First-principles data

Formula  Space group  Case  Method  Remark  Result  measured
Sn₂NbTa₂  P4/mbm  -  hybrid DFT (HSE06)  -  average volume per atom 19.5 Å³ per atom  -
AlGa₄Sb₄As  I4̄m2  -  DFT (r2SCAN)  -  E_form -0.26 eV atom⁻¹  -
α-GaN  -  [11̄00], [112̄0] shear strain component = +6.75%  HISS  -  calculated bandgap 4.00 eV  unstrained GaN (wurtzite, P63mc): band gap = 3.5 eV
H₃F₂  P1  -  HSE06+D3(BJ)  without LO-TO splitting  highest phonon wavenumber at q = 0 (without LO–TO splitting) 4367 cm-1  -
Lu₂IClBr₄  P1  -  HSE06+D3(BJ)  -  bulk modulus 14 GPa  -
B₃PAsSb  P3m1  -  PET-MAD-S 1.6 (machine-learned potential)  -  bulk modulus 134 GPa  -
ZrCoF₆  R3̄  under 3 GPa  DFT (r2SCAN)  -  frequency of the lowest Γ-point optical mode (negative values denote imaginary frequencies) 117.6 cm-1  -
CuCdY  I4mm  -  optB88-vdW  -  average volume per atom 20.7 Å³ per atom  -
PbZnCuAgTe₄  I4̄  -  PET-MAD-S 1.6 (machine-learned potential)  without LO-TO splitting  highest phonon wavenumber at q = 0 (without LO–TO splitting) 186 cm-1  -
Ruddlesden–Popper Ti₂Sr₃O₇  -  under biaxial strain of +0.8% in the (001) plane  r2SCAN+D3(BJ)-ATM  -  average volume per atom 13.0 Å³ per atom  unstrained Ti2Sr3O7 (I4/mmm): volume = 12.92 Å³/atom (diffraction)
Mg3CdSSeTe2  Cm  at 1 GPa  DFT (r2SCAN)  -  first-shell Mg bond distance (max.) 2.747 Å; ΔV/V0 -2.094 %  -
AlHfSc  P4/nmm  -  PET-OMat-S (machine-learned potential)  -  average volume per atom 22.0 Å³ per atom  -